Computed values

Crystal, Symmetry, Functional, Result, measured
La3TiBi5, P63/mcm, r²SCAN+rVV10, volume 29.5 Å³ per atom, "volume = 29.26 Å³/atom (293 K, diffraction)"
CaFeOSe, "Pnma, #62", r2SCAN, largest atomic moment 3.03 μB; magnetisation 0.00 T; lead of parallel spins over the best other order -123 meV per magnetic atom, "CaFeOSe (Cmc21): ordered moment = 3.52 μB (for Fe, 5 K, powder neutron diffraction)"
Na2SiS3, "Cc, #9", r²SCAN+rVV10, shear modulus 10 GPa; Young's modulus 26 GPa, -
NaMo2O4, "P-1, #2", r²SCAN+U, formation energy -1.92 eV per atom, -